Task: estimate the PBEsol result for AlP (I-4m2).
Answer: volume 20.4 Å^3/atom

Q: What does PET-OMAD-S (machine-learned potential) give for ordered Cs$_{0.5}$Rb$_{0.5}$I (P4/mmm, tetragonal)?
A: The bulk modulus B is 10 GPa.

Q: What does PBEsol give for rocksalt HfC (Fm$\bar{3}$m, cubic) ((110) biaxial strain, ε = +1%)?
A: The ρ is 12.75 g/cm^3, the nearest-neighbor distance averaged over all atoms is 2.310 Å, the shortest bond length from C to its first coordination sphere is 2.310 Å, the longest C–X distance (X = first-shell neighbor) is 2.327 Å and the ε$_{⊥}$ (normal to the (110) plane) is -0.485 %.
As measured, unstrained HfC (face-centred cubic, Fm-3m) has a density of 12.7 g/cm³ (theoretical density).

Task: estimate the r2SCAN result for B2 RuAl (Pm$\bar{3}$m, cubic) (remark: without LO-TO splitting).
Answer: maximum zone-center phonon frequency (no LO-TO splitting) 324 cm^-1

Q: What does SevenNet-l3i5 (machine-learned potential) give for rhombohedral NaN$_{3}$?
A: The bulk modulus B is 26 GPa.
Measurements on NaN3 (C2/m) find a bulk modulus of 17.56 GPa (equation of state).

Q: What does LDA give for rock-salt TaC (Fm-3m)?
A: The volume is 10.8 Å^3/atom.
In experiments on it, the volume is 11.04 Å³/atom (diffraction).

Task: estimate the r2SCAN result for MgPb$_{3}$Se$_{4}$ (Pm$\bar{3}$m, cubic).
Answer: enthalpy of formation -0.78 eV/atom

Task: estimate the PET-OMAD-S (machine-learned potential) result for ZnTe (F-43m).
Answer: Debye temperature Θ$_{D}$ from the average sound velocity 221.5 K
Experimentally, it has a Debye temperature of 225 K (from low-temperature elastic constants, on a single crystal).

Task: estimate the LDA result for PbAs2O6 (P-31m).
Answer: volume 12.4 Å^3/atom

Task: estimate the LDA result for CdTe (under 2 GPa).
Answer: volume 31.8 Å^3/atom
Measurements on CdTe (F-43m) at ambient pressure find a volume of 34.01 Å³/atom (diffraction).

Task: estimate the PBE result for α-Zr (P63/mmc) (-1.2% uniaxial strain along [11-20]) (remark: doubtful).
Answer: Fermi velocity averaged over the Fermi surface 2.983 10⁵ m/s

Q: What does PET-MAD-S 1.6 (machine-learned potential) give for Hf$_{2}$VCN$_{2}$ (P3m1, trigonal)?
A: The volume is 10.9 Å^3/atom.

Q: What does r2SCAN give for LaHg (R$\bar{3}$m, rhombohedral)?
A: The calculated band gap is 0.00 eV.

Q: What does PBE give for Na$_{4}$Br$_{3}$F (Pm$\bar{3}$m, cubic)?
A: The enthalpy of formation is -1.80 eV/atom.

Q: What does MACE-MPA-0 (machine-learned potential) give for ZrWN (P3m1, trigonal)?
A: The Hill-averaged shear modulus G$_{H}$ is 43.24 GPa, the VRH Young's modulus is 120.9 GPa, the C$_{11}$ is 300.8 GPa, the C$_{12}$ is 129.3 GPa, the C$_{13}$ is 147.8 GPa and the C$_{33}$ is 325.8 GPa.

Task: estimate the PBE result for WNbCSi (P3m1, trigonal).
Answer: calculated band gap 0.00 eV